Computed values

With PBE+D3(BJ), we obtain for MoW₂VS₈ (space group P3m1, trigonal) (under 1 GPa pressure) a near-Fermi-level density of states (DOS, window half-width ≈ 0.4 eV) of 0.160 states/eV per atom, a spin polarisation in the vicinity of the Fermi level of -21.70 % and a maximum local spin moment of 0.688 Bohr magnetons.

With GGA-PBEsol, we obtain for hcp Cd (space group P6₃/mmc, hexagonal) (-4.5% (0001) biaxial strain, out-of-plane dimension fixed) a near-Fermi-level density of states (DOS, window half-width ≈ 0.2 eV) of 0.193 states/eV per atom and a mean in-plane stress σ∥ (positive = tensile) of -13.42 GPa.

With EAM (force field), we obtain for CoTi (space group Pm-3m) a longitudinal sound speed in the polycrystalline material of 5.199 km s⁻¹, a shear sound speed (polycrystalline) of 2.190 km s⁻¹ and a θD^el of 304.6 K. Measurements on it find a Debye temperature of 400 K (from elastic constants, quoted from Siethoff).

With GGA-PBE, we obtain for NiTiSi₄ (space group R3̄m, rhombohedral) (remark: doubtful: it includes the strain energy of another functional's geometry) a ΔEf of -0.34 eV per atom.

With GGA-PBE, we obtain for V₆MgAs₃P (space group P6̄m2, hexagonal) a V/N of 14.8 Å3/atom.

Calculations on CSi₅ (space group P3m1, trigonal) with GGA-PBE yield a V/N of 17.0 Å3/atom.

Calculations on AlNiIrRu (space group R3m, rhombohedral) with r2SCAN meta-GGA yield a near-Fermi-level density of states (DOS, window half-width ≈ 0.2 eV) of 1.110 states/eV per atom.

Calculations on HfAsI (space group P3m1, trigonal) (ε_biax = -2% in the (0001) plane) with PET-OMAD-S+D3(BJ) (machine-learned potential) yield an energy relative to the unstrained structure of 7.334 meV atom⁻¹ and a mean in-plane stress σ∥ (positive = tensile) of -2.409 GPa.